Compound & Symmetry & System & expt. & Functional & Remark & Volume per atom [Å^3/atom] \\
\hline
TiRh$_4$Al$_5$ & P4/mmm & -2.25% biaxial strain in the (001) plane & - & MS-B86bl & - & 13.7 \\
ordered Hf$_{0.5}$Zr$_{0.5}$SSe & Cm & - & - & r²SCAN+rVV10 & - & 24.0 \\
Y2Sc2BiTe3 & Cmmm & - & - & PET-MAD-S 1.6 (machine-learned potential) & - & 28.0 \\
Mo4Cr3WMn4Ga4 & P-43m & - & - & SevenNet-l3i5 (machine-learned potential) & - & 13.3 \\
HfVSn2S8 & P3m1 & spins alternating (10-10) planes & - & HSE06+D3(BJ) & - & 20.5 \\
ordered HgSe$_{0.5}$Te$_{0.5}$ & I2$_1$2$_1$2$_1$ & - & - & MACE-MPA-0 (machine-learned potential) & - & 34.0 \\
Sc$_5$S$_6$ & C2/m & - & - & PET-OMat-S (machine-learned potential) & - & 19.1 \\
C$_2$H$_6$Hg$_2$O$_6$S$_2$ & C2/c & at 6 GPa & - & r²SCAN+D4 & - & 10.3 \\
Au$_6$In$_2$Bi & C2/m & - & - & BEEF-vdW & - & 21.7 \\
iron monoboride & Cmcm & +0.5% uniaxial strain along [010] & unstrained FeB (Pnma): volume = 8.23 Å³/atom (300 K, diffraction) & TPSS & doubtful & 7.9 \\
ordered In$_{0.25}$Al$_{0.75}$P$_{0.25}$As$_{0.75}$ & P3m1 & - & - & DFT (r2SCAN) & - & 23.5 \\
LiZrPdAl & P-43m & - & - & DFT (PBEsol) & - & 15.8 \\
Cu$_3$AgGa$_2$Al$_2$Te$_8$ & C2 & - & - & DFT (PBEsol) & - & 27.6 \\
RhCu4Al5 & C2/m & +3% biaxial strain in the (010) plane & - & PET-OMAD-S (machine-learned potential) & - & 14.3 \\
ZrTiZnGa & I-4m2 & - & - & DFT (PBEsol) & - & 16.5 \\
cesium hexabromotantalate(V) & C2/m & - & - & PET-OMat-S (machine-learned potential) & - & 43.2 \\
SbICl6 & P-421m & - & - & r²SCAN+D3(BJ) & - & 32.2 \\
Pb$_2$SnS$_2$Te & I4/mmm & - & - & DFT (PBEsol) & - & 27.5 \\
Sr$_2$CoGe & R3m & +2% uniaxial strain along [0001] & - & DFT (r2SCAN) & - & 31.4 \\
bcc wolfram & - & -1.5% uniaxial strain along [111] & unstrained W (Im-3m): volume = 15.85 Å³/atom (diffraction) & EAM (force field) & - & 15.4 \\
ordered TiSe$_{1.5}$Te$_{0.5}$ & P$\bar{6}$m2 & +2.4% uniaxial strain along [0001] & - & r²SCAN+D3(BJ) & - & 23.8 \\
scandium orthotantalate & P1 & - & - & DFT (PBEsol) & - & 11.7 \\
ordered Mg$_{0.4}$Zn$_{0.4}$Cd$_{0.2}$Se$_{0.8}$Te$_{0.2}$ & Cm & R3m order with 40% unlike pairs & - & PET-OMAD-S (machine-learned potential) & - & 26.3 \\
NaAlSiO$_4$ & I$\bar{4}$ & - & NaAlSiO4 (P32): volume = 13.44 Å³/atom (300 K, diffraction) & rSCAN & - & 13.2 \\